formula & space group & system & theory & remark & result & measured \\
\hline
cubic perovskite cesium magnesium chloride & - & - & HSE & - & calculated bandgap energy 5.47 eV & CsMgCl3 (P63/mmc): band gap 8.5 eV \\
magnesium orthosilicate & No. 164 & - & r²SCAN & - & minimum optical phonon frequency ω_min at the Γ point (imaginary modes negative) 155.4 cm⁻¹; directionally averaged lattice thermal conductivity κL at 300 K 9.450 W m-1 K-1; phonon thermal conductivity κph in the plane normal to c at 300 K 6.533 W m-1 K-1; phonon thermal conductivity along the c-axis at 300 K 15.28 W m-1 K-1; direction-averaged lattice contribution to the thermal conductivity at 300 K with every element isotopically pure 9.640 W m-1 K-1 & Mg2SiO4 (Pnma): thermal conductivity 0.034 W/(cm K), or 3.4 W/(m K) (ceramic, 298 K, sintered, bulk density 2.8 g/cm3); Mg2SiO4 (forsterite, Pnma): thermal conductivity 3.336 W/(m K) (ceramic), thermal conductivity 5.573 W/(m K) \\
ordered Ga₀.₅Al₁.₅NP & No. 6 & - & HSE & - & calculated lowest direct bandgap 1.642 eV & - \\
PdIn2 & I4/mcm & - & HSE & doubtful: differences from other cells or methods may come from unequal k-meshes, smearings or other settings; without LO-TO splitting & maximum zone-center phonon frequency (no LO-TO splitting) 192 cm⁻¹ & - \\
cubic barium stannate & No. 221 & - & r2SCAN0 & - & calculated bandgap energy 4.06 eV & band gap 3.1 eV (perovskite) \\
Co1 In1 O4 & No. 14 & - & PBEsol+SOC & - & electronic density of states near the Fermi level (within about 0.4 eV) 0.520 states/eV per atom; largest single-site spin moment (m_max) 0.978 μB; highest atom-resolved orbital moment mL in absolute value 0.024 μB & - \\
Ag1 Al2 Ni1 Ru1 & No. 107 & (001) biaxial strain, ε = +0.75% & v2-sregTM & - & calculated bandgap energy 0.00 eV & - \\
ordered Mg₀.₅Cd₀.₅SiAs₂ & No. 82 & - & r²SCAN & - & minimum optical phonon frequency ω_min at the Γ point (imaginary modes negative) 65.21 cm⁻¹; directionally averaged lattice thermal conductivity κL at 300 K 10.32 W m-1 K-1; phonon thermal conductivity κph in the plane normal to c at 300 K 10.49 W m-1 K-1; phonon thermal conductivity along the c-axis at 300 K 9.972 W m-1 K-1; direction-averaged lattice contribution to the thermal conductivity at 300 K with every element isotopically pure 10.51 W m-1 K-1 & - \\
cubic boron phosphide & - & (111) biaxial strain, ε = -3.6% & evGW0@PBEsol & - & calculated bandgap energy 1.65 eV & unstrained BP (F-43m): band gap 2.0 eV (298 K) \\
Ca2 Cd3 O6 Sr1 & No. 12 & - & WC & doubtful: it includes the strain energy of another functional's geometry & enthalpy of formation -2.03 eV/atom & - \\
wurtzite magnesium telluride & - & under +1.5% shear between [11-20] and [0001] & M06-HF & - & calculated bandgap energy 7.48 eV & unstrained MgTe (β, wurtzite, P63mc): band gap 3.49 eV (direct) \\
Bi1 In1 Pb2 S5 & No. 36 & lattice parameters set to Ba₂BiInS₅ values & CAM-B3LYP & - & calculated lowest direct bandgap 5.180 eV & - \\
ordered Hg₀.₅Zn₀.₅S & No. 31 & - & r2SCAN-L & - & enthalpy of formation -0.54 eV/atom & - \\
As1 Co1 Te1 & No. 31 & - & SevenNet-0 (machine-learned potential) & - & volume per atom 18.5 Å3/atom & - \\
LaAl & Pm-3m & - & GW (G₀W₀@PBEsol) & - & electronic density of states near the Fermi level (within about 0.2 eV) 0.274 states/eV per atom; average band velocity magnitude at EF 5.629 10⁵ m/s & - \\
Br4 In1 Na1 Tl2 & No. 10 & - & r²SCAN & - & enthalpy of formation -1.19 eV/atom & - \\